1. TaWN2 in Pmm2, (100) biaxial strain, ε = -3%: PBE calculated band gap 0.00 eV
2. ordered MnSi0.25Ge0.75 in R3, (11-20) biaxial strain, ε = +3%: PBE density of states within about 0.2 eV of the Fermi level 0.491 states/eV per atom, spin polarisation near the Fermi level -21.38 %, largest spin moment on one atom 2.166 μB, energy relative to the unstrained cell 17.95 meV/atom, mean in-plane stress, positive in tension 7.254 GPa
3. GeSb2SeTe3 in R3m, (0001) biaxial strain, ε = -1.6%: rev-vdW-DF2 energy relative to the unstrained cell 3.448 meV/atom, mean in-plane stress, positive in tension -1.187 GPa
4. BaPbZr2O6 in P4mm: MACE-MPA-0 (machine-learned potential) formation energy -2.96 eV/atom
5. Ti6CN5 in P2/m: PET-MAD-S 1.6 (machine-learned potential) formation energy -1.86 eV/atom
6. SrZrZn4Sb4 in P2/m, (001) biaxial strain, ε = +1.5%: PBEsol lattice constant a 7.074 Å, lattice constant b 4.553 Å, lattice constant c 7.553 Å, density 6.333 g/cm³, mean distance to the nearest neighbour 2.747 Å, shortest distance from Sb to its first shell of neighbours 2.638 Å
7. V3PdCu3In in P4mm: SCAN (remark: doubtful: it includes the strain energy of another functional's geometry) formation energy 0.00 eV/atom
8. EuNbO3 in Pm-3m: PBEsol lattice constant a 4.005 Å, density 7.569 g/cm³, mean distance to the nearest neighbour 2.168 Å [measured: a = 4.028 Å (cubic perovskite)]
9. Fe2CoNi2 in I4mm, -3.6% uniaxial strain along [001], other dimensions held: MEAM (force field) energy relative to the unstrained cell 12.34 meV/atom, uniaxial stress, positive in tension -9.957 GPa
10. 39R-SiC: SevenNet-0+D3(BJ) (machine-learned potential) formation energy -0.33 eV/atom [measured: SiC (phase not stated): formation enthalpy = -15 kcal/mol (298 K)]
11. MgCd2ZnTe4 in Cm: optB88-vdW hole mass (harmonic mean over directions) 0.212 m_e
12. ordered InAl0.5Ga0.5O3 in Imm2: PBE calculated smallest direct gap 2.207 eV
13. rhombohedral KAsF6 in R-3, +3% strain applied along the [11-20] axis: PBE+D3 volume 14.5 Å³/atom [measured: unstrained KAsF6 (R-3): volume = 14.17 Å³/atom (291 K, diffraction)]
14. L10 PtFe in P4/mmm, (110) biaxial strain, ε = -1.5%: PBEsol (remark: not the ground state) volume 13.1 Å³/atom [measured: unstrained PtFe (P4/mmm): volume = 13.80 Å³/atom (diffraction)]
15. Rb2HfF6 in P-3m1: HSE06@PBE calculated band gap 9.28 eV
16. PdNiGeSi in Pmn21: PBE density of states within about 0.2 eV of the Fermi level 0.279 states/eV per atom